Computed values

Task: estimate the r2SCAN+D3(BJ) result for W₂S₃Te [P3m1] (remark: without LO-TO splitting).
Answer: highest Γ-point phonon frequency 427 1/cm

Task: estimate the GGA-PBEsol result for InAl₂N₃ [P3m1] (biaxial ε_∥ = +0.75%, (101̄0) plane) (remark: without LO-TO splitting).
Answer: highest Γ-point phonon frequency 806 1/cm

Task: estimate the PET-OMAD-S (machine-learned potential) result for Cd₂HgZnTe₄ [Pmm2] (remark: without LO-TO splitting).
Answer: highest Γ-point phonon frequency 175 1/cm

Q: What does GGA-PBEsol give for AgIrS2 [R-3m] (remark: without LO-TO splitting)?
A: The highest Γ-point phonon frequency is 334 1/cm.

Q: What does PET-OMAD-S (machine-learned potential) give for CuZn₂Ga [Pmm2] (remark: without LO-TO splitting)?
A: The highest Γ-point phonon frequency is 220 1/cm.

Task: estimate the SevenNet-0 (machine-learned potential) result for HfNb3Ga2N2 [P3m1] (remark: without LO-TO splitting).
Answer: highest Γ-point phonon frequency 549 1/cm

Q: What does r²SCAN give for In₃Al₂P₄Sb [R3m] (biaxial ε_∥ = +4.5%, (0001) plane) (remark: without LO-TO splitting)?
A: The highest Γ-point phonon frequency is 429 1/cm.

Q: What does GGA-PBEsol give for CdHg₄SSeTe₃ [Cm] (remark: without LO-TO splitting)?
A: The highest Γ-point phonon frequency is 233 1/cm.

Q: What does LDA give for Mg₂PH [R3̄m] (remark: without LO-TO splitting)?
A: The highest Γ-point phonon frequency is 715 1/cm.

Task: estimate the LDA result for ZrPtGa [P6₃/mmc] (remark: without LO-TO splitting).
Answer: highest Γ-point phonon frequency 269 1/cm

Q: What does r2SCAN+D3(BJ) give for orpiment (As₂S₃) (remark: without LO-TO splitting)?
A: The highest Γ-point phonon frequency is 401 1/cm.

Task: estimate the GGA-PBEsol result for Cd₅S₂Se₃ [R3m] (biaxial ε_∥ = +0.5%, (0001) plane) (remark: without LO-TO splitting).
Answer: highest Γ-point phonon frequency 285 1/cm

Task: estimate the GGA-PBEsol result for YRhIn₂ [Cmcm] (biaxial ε_∥ = -0.8%, (100) plane) (remark: without LO-TO splitting).
Answer: highest Γ-point phonon frequency 185 1/cm

Q: What does optB88-vdW give for AuAlTe₂ [I4̄2d] (remark: without LO-TO splitting)?
A: The highest Γ-point phonon frequency is 293 1/cm.

Q: What does GGA-PBEsol give for NaCaP [P4/nmm] (remark: without LO-TO splitting)?
A: The highest Γ-point phonon frequency is 267 1/cm.

Task: estimate the PET-OMat-S (machine-learned potential) result for InAl₃P₂Sb₂ [Cm] (remark: without LO-TO splitting).
Answer: highest Γ-point phonon frequency 413 1/cm

Q: What does GGA-PBEsol give for AgZr₂Sn [I4/mmm] (remark: without LO-TO splitting)?
A: The highest Γ-point phonon frequency is 203 1/cm.

Task: estimate the HISS result for Hf₂ZrAl₃ [Cmmm] (remark: without LO-TO splitting).
Answer: highest Γ-point phonon frequency 312 1/cm

Task: estimate the rVV10 result for LaHF2 [R3m] (remark: without LO-TO splitting).
Answer: highest Γ-point phonon frequency 1249 1/cm

Q: What does r²SCAN give for ZnAc₂O₄ [I4/mmm] (remark: without LO-TO splitting)?
A: The highest Γ-point phonon frequency is 603 1/cm.

Task: estimate the Stillinger-Weber (force field) result for Hg2Zn4S5Se [R3m] (+2% biaxial strain in the (0001) plane) (remark: without LO-TO splitting).
Answer: highest Γ-point phonon frequency 443 1/cm

Q: What does GGA-PBEsol give for Ta₄NbMoC₃ [P3m1] (remark: without LO-TO splitting)?
A: The highest Γ-point phonon frequency is 670 1/cm.

Q: What does r²SCAN give for SrTiO₃ [P2₁/m] (+3% [001] uniaxial strain, lateral dimensions fixed) (remark: without LO-TO splitting)?
A: The highest Γ-point phonon frequency is 836 1/cm.
In experiments on unstrained SrTiO3 (cubic perovskite, Pm-3m), the highest zone-centre phonon is 546 cm⁻¹ (earlier experimental reports).

Q: What does r²SCAN give for RbCaH3 [Pm-3m] (remark: without LO-TO splitting)?
A: The highest Γ-point phonon frequency is 1125 1/cm.